Simulation summary

compound, symmetry, case, method, remark, mean atomic volume [Å^3/atom], experiment
LaAlSi, #187, -, optB88-vdW, -, 23.3, -
breithauptite (nickel antimonide), #194, pressure: 20 GPa, DFT-PBEsol, -, 15.0, NiSb (P63/mmc) at ambient pressure: volume 17.22 Å³/atom (diffraction)
L1₂-ordered AgPt₃, -, -, DFT-PBEsol, -, 15.3, volume 14.83 Å³/atom (diffraction)
CuAl, #156, -, DFT-PBEsol, -, 13.5, CuAl (C2/m): volume 14.03 Å³/atom (diffraction)
YGa2, P6/mmm, -, PET-OMat-S (machine-learned potential), -, 21.1, volume 21.10 Å³/atom (diffraction)
ScInGaN₃, #156, under biaxial strain of +0.75% in the (0001) plane, PET-MAD-S 1.6+D3(BJ) (machine-learned potential), -, 11.0, -
lithium arsenide, #225, -, DFT (r2SCAN), doubtful, 14.0, Li3As (P63/mmc): volume 16.27 Å³/atom (diffraction)
rock-salt yttrium arsenide, #225, -, DFT-PBEsol, -, 23.7, volume 24.21 Å³/atom (diffraction)